DFT (PBEsol) predicts that zinc-blende CdS [F-43m] has a lattice parameter a of 5.833 Å, a ρ_calc of 4.836 g/cm³, a mean nearest-neighbour distance of 2.526 Å, a smallest first-neighbour distance of cadmium of 2.526 Å and a distance from Cd to its farthest first-shell neighbor of 2.526 Å. Measurements on it find a = 5.83 Å (cF8) and a density of 4.826 g/cm³ (sphalerite).

DFT (PBEsol) gives fcc iridium [Fm-3m] (+1.8% shear deformation between [001] and [110]) an electron-phonon resistivity at 300 K of 4.4 uOhm cm. In experiments on unstrained Ir (Fm-3m), the resistivity is 4.7 μΩ cm (polycrystal, 273 K, handbook value).